Computed values

formula  symmetry  system  functional  remark  result  measured
Fe2Co2Al7  C2/m  (010) surface plane, 7.4 Å film  HSE03  -  electronic density of states near the Fermi level (within about 0.2 eV) 0.215 states/eV per atom; DOS spin polarization near E_F 46.97 %; highest spin magnetic moment among all atomic sites 2.485 μ_B  -
NiAlNO  P4/nmm  (101) surface plane, 15.6 Å film  hybrid DFT (HSE06)  -  electronic density of states near the Fermi level (within about 0.2 eV) 0.080 states/eV per atom  -
GdZnPO  R-3m  (11-20) surface plane, 9.7 Å film  DFT (r2SCAN)  -  ionisation energy 4.13 eV  -
In2Au2Sn  P-3m1  (10-11) surface plane, 10.1 Å film  DFT (r2SCAN)  -  electronic density of states near the Fermi level (within about 0.2 eV) 0.404 states/eV per atom  -
ordered W0.4Mo0.6Se2  -  two-dimensional (2D) nanosheet  HISS  -  theoretical max. energy gap near E_F 2.003 eV; theoretical gap between the highest occupied and lowest unoccupied levels 2.003 eV  -
CaLaNiCu  Amm2  (110) surface plane, 5.7 Å film  DFT-LDA  -  theoretical E_gap 0.00 eV  -
Sr2MgIr4Sb3  P-4m2  neutral V_Sr, 30-atom cell, from the pure elements  DFT (PBEsol)  -  formation energy E_f 3.34 eV  -
Fe2Pt3  Fdd2  (010) surface, 12.9 Å film  hybrid DFT (HSE06)  -  theoretical E_gap 0.00 eV  -
Ga2AsSb  P1  In substituting for Ga (site 8 of 8), 1 in 16  DFT (r2SCAN)  -  energy of substitution 0.23 eV  -
Sr2ZnNBi  P21/m  (010) surface plane, 8.4 Å film  hybrid DFT (HSE06)  -  γ_surf 0.70 J/m^2  -
Al6BAs7  R3m  Zn_Al (site 2 of 6), 1 in 24  DFT (r2SCAN)  doubtful: the moment doesn't fit the electron count, so bands are partly filled on this k-mesh  total spin magnetic moment of the cell 0.532 μ_B; highest spin magnetic moment among all atomic sites 0.063 μ_B  -
Ta2Ni3  P4/nmm  (100) surface plane, 7.8 Å film  hybrid DFT (HSE06)  -  theoretical E_gap 0.00 eV  -
ordered NbAs0.5P0.5  Cm  Hf_Nb (site 3 of 6), 5.56% Hf  DFT (r2SCAN)  doubtful: the k-mesh, or the interpolation on it, may be too coarse  electronic density of states near the Fermi level (within about 0.4 eV) 0.314 states/eV per atom  -
MgNbZn2  P4/mmm  (110) surface plane, 4.1 Å film  DFT (PBEsol)  -  γ_surf 1.39 J/m^2  -
CaAuZn3  Cmcm  (110) surface, 15.3 Å film  DFT (PBEsol)  -  work function Φ 3.88 eV  -
GeAs2Te4  R-3m  In substituting for Ge, 1 in 4  mBJ  -  theoretical gap between the highest occupied and lowest unoccupied levels 0.000 eV  -
Ba2NdCu2NbO8  P4/mmm  Sr_Ba, 1 in 4  hybrid DFT (HSE06)  -  total spin magnetic moment of the cell 6 μ_B; highest spin magnetic moment among all atomic sites 2.921 μ_B  -
WMo  Amm2  (010) surface, 8.9 Å film  r2SCAN+SOC  -  γ_surf 3.30 J/m^2  -
TaWC2  P-6m2  (11-20) surface plane, 7.4 Å film  hybrid DFT (HSE06)  -  theoretical E_gap 0.00 eV  -
FeGa  R-3m  Mg substituting for Ga (site 1 of 3), 1 in 13  DFT (r2SCAN)  -  electronic density of states near the Fermi level (within about 0.4 eV) 0.457 states/eV per atom; DOS spin polarization near E_F -56.73 %; total spin magnetic moment of the cell 31.81 μ_B; highest spin magnetic moment among all atomic sites 2.778 μ_B  -
ScHfCu  I4mm  -  PET-MAD-S 1.6 (machine-learned potential)  -  C44 58.52 GPa; isotropic Poisson ratio (VRH) 0.295; polycrystalline longitudinal sound velocity 4.033 km/s; polycrystalline transverse sound velocity 2.174 km/s; θ_D from elastic constants 271.5 K  -
YbAgBi  P63mc  (11-20) surface plane, 9.6 Å film  DFT (PBEsol)  -  γ_surf 0.81 J/m^2  -
chalcopyrite copper gallium diselenide  I-42d  (110) surface plane, 4.0 Å film  PBEsol+D3  -  theoretical lowest direct bandgap 1.998 eV  bulk CuGaSe2 (I-42d): band gap 1.7 eV (experimental value quoted from Samanta)
GeSiC  I41md  (110) surface plane, 4.7 Å film  hybrid DFT (HSE06)  -  ionisation energy 4.00 eV  -
Co2AlSi2  P-3m1  Na_Si, 8.33% Na  TM  -  electronic density of states near the Fermi level (within about 0.4 eV) 0.486 states/eV per atom  -
In6GaAs6Sb  Cm  Te_As (site 2 of 6), 1 in 18  DFT (PBEsol)  doubtful: it includes the strain energy of another functional's geometry  energy of substitution 0.12 eV  -
IrAu2Zn5  I4/mmm  (100) surface plane, 10.0 Å film  r2SCAN+SOC  doubtful: it includes the strain energy of another functional's geometry  γ_surf 1.27 J/m^2  -
TaNi2P2  -  (11-20)-oriented film, about 15 Å thick (on the ordered crystal's own axes)  SCAN+rVV10  -  electronic density of states near the Fermi level (within about 0.2 eV) 0.521 states/eV per atom  -
CrAu8Ag2  P-1  -  DFT (PBEsol)  not the ground state  bulk modulus K 157 GPa  -
ordered Sn0.5Ge0.25Si0.25  P21/m  (010) surface plane, 4.3 Å film, hydrogen-capped  DFT (PBEsol)  -  excess energy per unit surface area vs. the bulk and free H2 molecules 0.348 J/m^2  -
Au3Ag  P-6m2  -  DFT (PBEsol)  -  ΔE_f -0.02 eV atom⁻¹  -
Ti4Mo3  C2/m  -  DFT (PBEsol)  without LO-TO splitting  highest optical phonon frequency at Γ 265 1/cm  -